Computed values

When unstrained ZrO2 (monoclinic, P21/c) is measured, the smallest direct gap is 5.3 eV (electron energy loss spectroscopy). With GW (G0W0 from PBE), we obtain for anatase-type ZrO2 (biaxially strained by +1% in the (001) plane) a computed direct band gap of 5.768 eV.